DFT results

HSE run on Cu-Sn compound Cu₆Sn₅ in C2/c finished: compression modulus = 84 GPa [lab value: bulk modulus = 84.4 GPa (ultrasonic pulse-echo)]
r²SCAN run on V4O7 in P-1 finished: binding energy per atom relative to free atoms = 6.17 eV per atom [lab value: cohesive energy = 6.0567 eV per atom (triclinic, 0 K)]
GGA-PBE run on orthorhombic potassium cyanide in Pmmn finished: ΔE_f = -0.27 eV per atom [lab value: KCN (Fm-3m): formation enthalpy = -113 kJ/mol, or -0.39 eV/atom (298 K)]
MS2 run on rutile titanium dioxide finished: volume per atom = 10.4 A^3/atom [lab value: volume = 10.39 Å³/atom (300 K, diffraction)]
PBE0 run on Ag8SnSe6 in Pmn21 (remark: it relaxed far from the starting structure) finished: volume per atom = 23.6 A^3/atom [lab value: volume = 22.80 Å³/atom (diffraction)]
GGA-PBE run on weissbergite (thallium antimony sulfide) in P1̄ finished: ΔE_f = -0.34 eV per atom
vdW-DF2 run on Ba2GdInSe5 in Cmc21 finished: ΔE_f = -1.72 eV per atom
PET-OMat (a learned potential that was trained on PBE), at its own relaxed structure and not DFT's run on C15 ScAl₂ finished: volume per atom = 18.2 A^3/atom
r2SCAN with independent particles and HSE06's gap, where absorption reaches 1 per μm run on sulvanite Cu₃VS₄ in P4̄3m, single point on the r2SCAN geometry (remark: by direct transitions alone, 0.51 eV above the indirect gap) finished: calculated optical band gap = 2.55 eV [lab value: band gap = 1.3 eV (infrared absorption edge)]
revPBE+D3 run on K2WO4 in C2/m finished: ΔE_f = -2.18 eV per atom [lab value: formation enthalpy = -1581 kJ/mol]
optB88-vdW run on matlockite-type strontium fluorochloride in P4/nmm finished: unit-cell edge length a = 4.121 Å, c = 6.981 Å [lab value: a = 4.126 Å (PbFCl type)]
revPBE run on colquiriite LiCAF finished: calculated minimum direct energy gap = 7.70 eV [lab value: band gap = 12.65 eV (Li2ZrF6 type)]
r2SCAN+D4 run on AlSb (aluminum antimonide) in F4̄3m finished: sound velocity, longitudinal = 4.88 km s⁻¹, transverse sound velocity = 2.78 km s⁻¹, Debye temperature = 297 K [lab value: longitudinal speed of sound = 4.91 km/s, transverse speed of sound = 2.84 km/s, Debye temperature = 292 K (referred to 0 K)]
G0W0 and the Bethe-Salpeter equation, for the lowest exciton, which may be dark or indirect run on Na1 O10 Te4 Y1 in P4₂/nbc, single point on the r2SCAN geometry finished: calculated optical band gap = 4.67 eV
BLYP run on rutile-type magnesium hydride finished: ΔE_f = -0.28 eV per atom [lab value: formation enthalpy = -75.3 kJ/mol, or -0.26 eV/atom (298.15 K)]
rVV10 run on fcc platinum finished: compression modulus = 228 GPa [lab value: bulk modulus = 278 GPa (compressibility)]
rev-vdW-DF2 run on rhenium phosphide (Re₂P) in Pnma finished: isotropic shear modulus = 187 GPa, polycrystalline Young's modulus E = 467 GPa, ν_iso = 0.245, C11 = 640 GPa, C12 = 207 GPa, C13 = 193 GPa
RPBE run on tungsten oxide (W₁₀O₂₉) in P2/m finished: spin magnetic moment μ_S on the tungsten atom = 0.00 μB
revPBE run on SrGe₂ (strontium digermanide) in P3̄m1 finished: calculated band gap = 0.00 eV
vdW-DF2 run on chalcopyrite zinc germanium arsenide in I4̄2d finished: unit-cell edge length a = 5.931 Å, c = 11.739 Å [lab value: a = 5.67, c = 11.14 Å (chalcopyrite)]
optB88-vdW run on CsBi₄Te₆ (cesium bismuth telluride) in C2/m finished: ΔE_f = -0.39 eV per atom
DFT-LDA run on rhombohedral antimony finished: unit-cell edge length a = 4.293 Å, c = 10.952 Å [lab value: a = 4.307, c = 11.273 Å (A7, 299 K)]
GGA-PBEsol run on eulytite-type bismuth germanate finished: unit-cell edge length a = 10.498 Å [lab value: a = 10.52 Å]
PET-OMat (a learned potential that was trained on PBE), at its own relaxed structure and not DFT's run on δ-TiH2 in Fm-3m finished: volume per atom = 7.2 A^3/atom [lab value: volume = 7.42 Å³/atom (diffraction)]
GGA-PBEsol run on Cu-Mn-In compound Cu₂MnIn in Fm3̄m finished: volume per atom = 14.1 A^3/atom [lab value: volume = 15.02 Å³/atom (diffraction)]
DFT-LDA run on alpha-molybdenum trioxide in Pnma finished: volume per atom = 12.0 A^3/atom [lab value: volume = 12.68 Å³/atom (diffraction)]
PBE+D3 run on chalcopyrite zinc silicon arsenide (remark: of the electrons alone, at long wavelengths) finished: index of refraction (n) = 3.56, refractive index anisotropy (Δn) = 0.0416 [lab value: refractive index = 3.19 (chalcopyrite, at 10600 nm)]
vdW-DF3-opt2 run on Th-Rh compound Th₇Rh₃ in P6₃mc finished: volume per atom = 26.9 A^3/atom [lab value: volume = 27.40 Å³/atom (diffraction)]
RPBE run on Cs2 P2 Se6 Sn1 in P2₁/c (remark: it relaxed far from the starting structure) finished: calculated minimum direct energy gap = 1.97 eV [lab value: band gap = 2.06 eV (monoclinic)]
r²SCAN run on CaPtO3 in Cmcm finished: volume per atom = 11.4 A^3/atom [lab value: volume = 11.40 Å³/atom (diffraction)]
r2SCAN+D4 run on c-zirconium(IV) nitride in I4̄3d finished: volume per atom = 11.0 A^3/atom [lab value: volume = 10.94 Å³/atom (diffraction)]
RPBE run on rock-salt AgBr in Fm-3m finished: isotropic shear modulus = 5.77 GPa, polycrystalline Young's modulus E = 16.2 GPa, ν_iso = 0.402, C11 = 32.7 GPa, C12 = 25.1 GPa, C13 = 25.1 GPa [lab value: shear modulus = 8.8 GPa, Young's modulus = 24.7 GPa, Poisson's ratio = 0.397 (NaCl type, polycrystal, Voigt average from single-crystal elastic constants), C11 = 56.3 GPa (cubic, single crystal, 298 K), C12 = 32.7 GPa (NaCl type, single crystal, 300 K, adiabatic)]